compound; space group; system; theory; result; expt.
YNiAgZn; No. 160; -; MS2; "N(E) within ~0.2 eV of EF 0.586 states/eV per atom; Fermi-surface average of vF 5.051 10⁵ m/s"; -
SrCaGa; No. 129; -; HSEsol; N(E) within ~0.2 eV of EF 0.698 states/eV per atom; -
Au2HgPbTe4; No. 121; -; DFT-LDA; N(E) within ~0.2 eV of EF 0.335 states/eV per atom; -
Ca2YS3; No. 164; -; DFT (PBEsol); N(E) within ~0.2 eV of EF 0.215 states/eV per atom; -
Au2PdInSb; P3m1; -; hybrid DFT (HSE06); N(E) within ~0.2 eV of EF 0.329 states/eV per atom; -
VPt2Se4Te2; No. 12; -; rVV10; "N(E) within ~0.2 eV of EF 0.571 states/eV per atom; degree of spin polarisation around EF 62.77 %; largest local spin magnetic moment μ_spin 1.555 Bohr magnetons"; -
Ag2Cu; No. 194; -; AM05; N(E) within ~0.2 eV of EF 0.275 states/eV per atom; -
NiPtAl2; No. 123; +1.6% [001] uniaxial strain, lateral dimensions fixed; DFT-LDA; "N(E) within ~0.2 eV of EF 0.434 states/eV per atom; Fermi-surface average of vF 6.385 10⁵ m/s"; -
RuRh2Pt; No. 123; -; SCAN; "N(E) within ~0.2 eV of EF 0.905 states/eV per atom; Fermi-surface average of vF 5.436 10⁵ m/s"; -
Hf2TiZrN4; No. 10; -; DFT (PBEsol); "N(E) within ~0.2 eV of EF 0.356 states/eV per atom; modulus of rigidity (Hill average) 170.7 GPa; polycrystalline Young's modulus (Hill) 424.2 GPa; Hill-averaged Poisson ratio 0.242; polycrystalline longitudinal sound velocity 6.957 km/s; polycrystalline transverse sound velocity 4.057 km/s"; -
Y3Pd2Ga; No. 123; -; hybrid DFT (HSE06); N(E) within ~0.2 eV of EF 0.449 states/eV per atom; -
LiYCu4; No. 216; -; rSCAN; N(E) within ~0.2 eV of EF 0.614 states/eV per atom; -
Ba2Mg3Al; R-3m; -; hybrid DFT (HSE06); "N(E) within ~0.2 eV of EF 0.739 states/eV per atom; modulus of rigidity (Hill average) 16.29 GPa; polycrystalline Young's modulus (Hill) 40.44 GPa; elastic tensor component C11 48.19 GPa; elastic tensor component C12 17.36 GPa; elastic tensor component C13 13.95 GPa"; -
P2SSe2; No. 12; lattice parameters set to As2SSe2 values; DFT-LDA; N(E) within ~0.2 eV of EF 0.100 states/eV per atom; -
Mo2IrZn; No. 123; -; WC; "N(E) within ~0.2 eV of EF 0.883 states/eV per atom; Fermi-surface average of vF 3.744 10⁵ m/s"; -
ScFeO3; No. 38; lattice parameters set to TiFeO3 values; optB88-vdW; "N(E) within ~0.2 eV of EF 0.454 states/eV per atom; degree of spin polarisation around EF -66.42 %; largest local spin magnetic moment μ_spin 3.219 Bohr magnetons"; unstrained ScFeO3 (R3c): ordered moment = 3.71 μB (for Fe, roughly, at 5 K)
HfPdCuGe2; No. 119; -; DFT (PBEsol); N(E) within ~0.2 eV of EF 0.263 states/eV per atom; -
MnRh2Sb; No. 225; lattice parameters set to MnCo2Sb values; hybrid DFT (HSE06); "N(E) within ~0.2 eV of EF 0.318 states/eV per atom; degree of spin polarisation around EF -12.63 %; largest local spin magnetic moment μ_spin 4.172 Bohr magnetons"; -
GePb3; No. 122; -; hybrid DFT (HSE06); N(E) within ~0.2 eV of EF 0.173 states/eV per atom; -
HfTiSe4; No. 10; -; DFT-LDA; N(E) within ~0.2 eV of EF 0.231 states/eV per atom; -
LaTa2Ge2; No. 139; -; SCAN; N(E) within ~0.2 eV of EF 0.282 states/eV per atom; -
LaSc3S4; No. 221; biaxial ε∥ = -1.5%, (001) plane; WC; "N(E) within ~0.2 eV of EF 0.535 states/eV per atom; E_strained − E_unstrained 7.701 meV atom⁻¹; average of the two in-plane principal stresses (tension taken as positive) -4.327 GPa"; -
Ti2CO; No. 141; -; DFT (r2SCAN); N(E) within ~0.2 eV of EF 0.372 states/eV per atom; -
YCo2Si2; No. 139; -; hybrid DFT (HSE06); N(E) within ~0.2 eV of EF 0.225 states/eV per atom; -